Simulation summary

* triclinic copper tungstate in P$\bar{1}$, no. 2: vdW-DF3-opt2 single-crystal elastic constant C33 180 GPa, single-crystal elastic constant C44 71.0 GPa, single-crystal elastic constant C66 71.5 GPa
* BaTi4O9 in Pmmn: r2SCAN+D4 ΔE$_f$ -3.42 eV atom⁻¹
* PbCrO4 in P21/c: LAK ΔE$_f$ -1.83 eV atom⁻¹ [measured: formation enthalpy = -930.9 kJ/mol (298.15 K)]
* rock-salt CsF in Fm-3m: LAK unit-cell parameter a 6.005 angstrom [measured: a = 6.01 Å (rock-salt, 298 K)]
* α-ThSi2-type lanthanum disilicide in I4$_1$/amd, no. 141: BEEF-vdW unit-cell parameter a 4.339 angstrom, cell length c 13.812 angstrom [measured: a = 4.281, c = 13.75 Å (diffraction)]
* body-centered cubic sodium: rev-vdW-DF2 unit-cell parameter a 4.171 angstrom [measured: a = 4.23 Å (bcc, near the 23 K martensitic transition)]
* thenardite-type cadmium orthosilicate: SCAN ΔE$_f$ -2.07 eV atom⁻¹
* dicalcium cuprate in Immm, no. 71: r2SCAN+rVV10 (remark: in its own antiferromagnetic order) magnetic moment 0.00 μB/atom
* rhodium(III) oxide in R$\bar{3}$c, no. 167: r2SCANh calculated direct band gap 2.20 eV [measured: Rh2O3 (III, Pbca): band gap = 1.2 eV]
* α-tin selenide in Pnma, no. 62: HSE06, corrected for spin-orbit coupling calculated direct band gap 1.41 eV [measured: smallest direct gap = 1.05 eV (orthorhombic layered Pmcn, 300 K, polarised white-light reflection/transmission)]
* CeB4 in P4/mbm: AM05 ΔE$_f$ -0.63 eV atom⁻¹
* marshite (copper(I) iodide): HSEsol (remark: without LO-TO splitting) highest optical phonon frequency at Γ 137 cm^-1 [measured: highest zone-centre phonon = 133 cm⁻¹ (single crystal, 80 K, Raman)]